Simulation summary

| Crystal | Symmetry | Case | Theory | Remark | Result | experimental value |
|---|---|---|---|---|---|---|
| HfNi₂Si₂ (hafnium nickel silicide) | I4/mmm, tetragonal | - | HSE12s | - | density of states within about 0.4 eV of the Fermi level 0.325 states/eV per atom | - |
| Hf₄IrAs (hafnium iridium arsenide) | P4/mcc, tetragonal | (101) facet, film 8.4 angstroms in thickness | HSE06 | doubtful: the differences between the cells may be largely numerical noise or rounding | work function 3.76 eV | - |
| Mg₃HfCo₈ intermetallic | P3m1, trigonal | - | r²SCAN | - | density of states within about 0.4 eV of the Fermi level 0.827 states/eV per atom; spin polarisation near the Fermi level -56.76 %; largest spin moment on one atom 1.722 μB | - |
| RhPt₂Ga₂ intermetallic | P3̄m1, trigonal | (101̄0) facet, film 10.7 angstroms in thickness | HSE12 | doubtful: it includes the strain energy of another functional's geometry | surface energy 2.05 J/m2 | - |
| kesterite copper zinc tin selenide | I4̄, tetragonal | Rh_Cu (site 2 of 2), 1 out of 10 | r2SCAN+D3(BJ) | doubtful | substitution energy 1.62 eV | - |
| CrB-type nickel monoboride | - | (001) facet, film 5.9 angstroms in thickness | PBEsol | - | surface energy 2.83 J/m2 | - |
| Mn₃In₂Al intermetallic | P2/m, monoclinic | - | r²SCAN | - | density of states within about 0.4 eV of the Fermi level 0.576 states/eV per atom; spin polarisation near the Fermi level -49.16 %; largest spin moment on one atom 3.681 μB | - |
| MnRuBi₃P (manganese ruthenium bismuth phosphide) | Pm, monoclinic | - | PBEsol+DMFT | not the ground state | largest lasting moment of a d shell in the paramagnet 3.440 μB; largest instantaneous moment of a d shell 3.597 μB | - |
| 6R-tantalum(IV) selenide | - | Ge_Ta (site 2 of 2), 1 out of 8 | r2SCAN+D3(BJ) | - | density of states within about 0.4 eV of the Fermi level 0.417 states/eV per atom | - |
| Ta4GaTe2Se2S4 | Imm2 | - | r²SCAN | - | density of states within about 0.4 eV of the Fermi level 0.282 states/eV per atom | - |
| Ti₃Pt₂Ga intermetallic | P4/mmm, tetragonal | neutral v_Pt, 24-site supercell, all Δμ = 0 relative to the elemental phases | PBEsol | - | defect formation energy 3.37 eV | - |
| Nb₂RuTe₄ (niobium ruthenium telluride) | C2/m, monoclinic | - | r²SCAN | - | volume 23.1 Å³/atom | - |
| HfCrFeAl | F-43m | (110) surface, 8.6 Å film | PBEsol | - | largest spin moment on one atom 2.783 μB | - |
| As2 Ga5 In2 Sb5 | Imm2, orthorhombic | Te_As, 1 out of 4 | r2SCAN+D3(BJ) | doubtful: it includes the strain energy of another functional's geometry | substitution energy 0.46 eV | - |
| Pd₃AuBi₆Sb₂ (palladium gold bismuth antimonide) | R3̄, rhombohedral | Zn_Au, 1 out of 4 | optB88-vdW | doubtful: it includes the strain energy of another functional's geometry | substitution energy 0.43 eV | - |
| Hf₅Mn₄Ru intermetallic | P4/mmm, tetragonal | - | HSE06 | - | density of states within about 0.2 eV of the Fermi level 0.673 states/eV per atom; spin polarisation near the Fermi level -39.59 %; largest spin moment on one atom 4.063 μB | - |
| B2 Ca3 Ge1 Pd9 | P3̄, trigonal | Cd_Ca (12-fold site), 1 out of 9 | SOGGA | doubtful: it includes the strain energy of another functional's geometry | substitution energy 0.94 eV | - |
| Zr₇As₄ (zirconium arsenide) | P1̄, triclinic | neutral v_As (site 3 of 4), supercell size: 44 atoms | PBEsol | - | density of states within about 0.4 eV of the Fermi level 0.760 states/eV per atom | - |
| BaCaZnBi₂ intermetallic | Cmc2₁, orthorhombic | - | r²SCAN | - | volume 33.4 Å³/atom | - |
| Ca₂MgS₃ (calcium magnesium sulfide) | Immm, orthorhombic | - | SevenNet-0 (machine-learned potential) | - | bulk modulus 63 GPa | - |
| YPd2Sn | P63/mmc | - | HSE06 | - | theoretical band gap 0.00 eV | YPd2Sn (Fm-3m): band gap 0 eV (a metal, no gap) |
| MgY2HfO6 | P21/c | neutral Y vacancy, 40-atom cell, from the pure elements | r²SCAN | - | defect formation energy 13.59 eV | - |
| Y₆PdIn₂ intermetallic | P6̄2m, hexagonal | Zr_Y (14-fold site), 1 out of 18 | r²SCAN | - | substitution energy 0.44 eV | - |
| H3 Na1 O2 | Pbca, orthorhombic | 2D sheet, N = 2 layers | MS1 | - | ionization energy 5.65 eV | - |